DFT results

## Ag5Pt (Cmmm, #65)
DFT (PBEsol) results
remark: without LO-TO splitting
highest zone-center phonon: 184 cm-1

## delafossite silver indium oxide (R-3m, #166), -2% uniaxial strain along [11-20]
PET-OMat-S+D3(BJ) (machine-learned potential) results
energy relative to the unstrained cell: 2.427 meV/atom
uniaxial stress, positive in tension: -2.628 GPa

## ordered InSe0.75S0.25 (R3m, #160), +1% uniaxial strain along [11-20]
optB88-vdW results
calculated smallest direct gap: 0.352 eV

## RbSnGaF6 (P1), on the lattice of RbSnAlF6
DFT (PBEsol) results
lowest optical phonon at the zone centre (negative if imaginary): 44.73 cm⁻¹
mean electronic relative permittivity: 2.595
long-wavelength refractive index (mean over directions): 1.611

## AlCuGaNi (P4mm, #99)
HSE06 hybrid DFT results
density of states within about 0.2 eV of the Fermi level: 0.197 states/eV per atom
mean Fermi velocity: 11.31 10⁵ m/s
shear modulus (Hill average): 52.15 GPa
Young's modulus (Hill average): 139.1 GPa
elastic constant C11: 165.8 GPa
elastic constant C12: 128.2 GPa

## B20 manganese monosilicide, +2.25% biaxial strain in the (001) plane
r2SCAN meta-GGA results
volume: 12.2 Å³/atom
measured: unstrained MnSi (P213): volume 11.82 Å³/atom (diffraction)

## Mg2CdHgSe4 (I-4)
rev-vdW-DF2 results
energy of mixing from MgHgSe2 and MgCdSe2 in the I-42d structure: 0.317 meV/atom

## CaCu5 (F-43m, #216)
rSCAN results
formation energy: -0.03 eV/atom